crystal	space group	system	observed	functional	remark	result
LiMnCl6	C2/m	-	-	r²SCAN+rVV10	-	cell volume per atom 22.1 Å³/atom
rhombohedral Ba2LaTaO6	#148	-	-	PBEsol	-	average high-frequency dielectric constant 4.734; long-wavelength refractive index n_∞ averaged over polarisation directions 2.176; optical anisotropy Δn (n_e − n_o) -0.032
tetragonal RbNa2CuS2	#139	-	-	G0W0+BSE	-	electron–hole binding energy of the lowest direct excitonic state 0.766 eV; 589 nm refractive index with excitonic contributions included 2.036
monoclinic Tl2SnPbSe3	#8	in the Tl2SnPbS3 lattice	-	HSE06	doubtful	computed energy band gap 0.36 eV
orthorhombic TiNi2Si2	#69	-	-	HSE06	-	cell volume per atom 12.6 Å³/atom
rhombohedral magnesium germanium nitride	#166	-	-	AM05	-	electron effective mass m* 0.40 mₑ
hexagonal MnIn	#191	uniaxial strain ∥ [11-20]: +1%	-	HSE06	-	cell volume per atom 22.9 Å³/atom
rhombohedral BeCd2ZnS4	#160	uniaxial strain ∥ [11-20]: -2.4%	-	PBEsol	-	cell volume per atom 20.3 Å³/atom
trigonal Ti2TaNb3	#156	-	-	MACE-MPA-0 (machine-learned potential)	-	incompressibility 143 GPa
monoclinic MgBeCd4Se2Te4	#5	uniaxial strain ∥ [010]: -1%	-	r2SCAN	-	ε(0) 9.9
monoclinic Cs2Na3H5	#12	-	-	HSE06	-	computed lowest direct bandgap 3.911 eV
trigonal SrLaAu2P2	#164	-	-	r2SCAN	-	phonon contribution to the basal-plane electrical resistivity at 300 K 68.92 uOhm cm; phonon-limited resistivity along the c axis at 300 K 428.9 uOhm cm; dimensionless electron–phonon coupling λ_el-ph 0.474; electron mean free path at 300 K 3.684 nm
KRbCdZn2Se4	Cm	-	-	r²SCAN+D4	-	average high-frequency dielectric constant 5.055; long-wavelength refractive index n_∞ averaged over polarisation directions 2.248
cubic ZnCd3Se4	#215	-	-	PET-OMAD-S+D3(BJ) (machine-learned potential)	-	average lattice thermal conductivity at 300 K 4.923 W/m·K; isotropic average of the lattice thermal conductivity tensor at 300 K in the absence of isotopic disorder 5.035 W/m·K
trigonal Hf2SnSSe5	#156	uniaxial strain ∥ [11-20]: +2.4%	-	PET-OMAD-S+D3(BJ) (machine-learned potential)	-	lowest Γ-point phonon frequency excluding acoustic modes (imaginary reported as negative) 25.04 cm-1
rhombohedral InAl4AsSb4	#160	uniaxial strain ∥ [11-20]: +1.5%	-	r2SCAN	-	cell volume per atom 29.4 Å³/atom
orthorhombic SrInAlTe2Se2	#30	-	-	DD-r²SCANH	-	computed energy band gap 2.28 eV
monoclinic PdCoSi2	#4	-	-	MACE-MPA-0 (machine-learned potential)	-	shear modulus (VRH average) 55.41 GPa; E_Hill 152.0 GPa; Poisson's ratio (Hill) 0.371; speed of sound (longitudinal, polycrystalline) 6.029 km s⁻¹; v_t (polycrystal) 2.728 km s⁻¹; θ_D^el 396.2 K
CsKH2S2	Pm	+2% biaxial strain in the (100) plane	-	evGW@r²SCAN	-	computed lowest direct bandgap 6.344 eV
trigonal Hg6S3Se2Te	#156	in the Cd6S3Se2Te lattice	-	HSE06	-	computed energy band gap 0.00 eV
wurtzite ZnO	P63mc	-	volume = 11.80 Å³/atom (diffraction)	r2SCAN	-	cell volume per atom 11.9 Å³/atom
rhombohedral GaAl3SbAs3	#160	uniaxial strain ∥ [1-100]: -3.6%	-	LDA	-	elastic strain energy 10.45 meV atom⁻¹; uniaxial stress σ (positive in tension) -3.862 GPa
HfZrCGe	P-6m2	-	-	MACE-MPA-0 (machine-learned potential)	-	shear modulus (VRH average) 87.53 GPa; E_Hill 222.8 GPa; C11 273.5 GPa; C12 112.9 GPa; C13 111.0 GPa; C33 253.1 GPa
MgZn4SSe4	R3m	on the lattice of CdZn4SSe4	-	HSE06	-	computed lowest direct bandgap 2.512 eV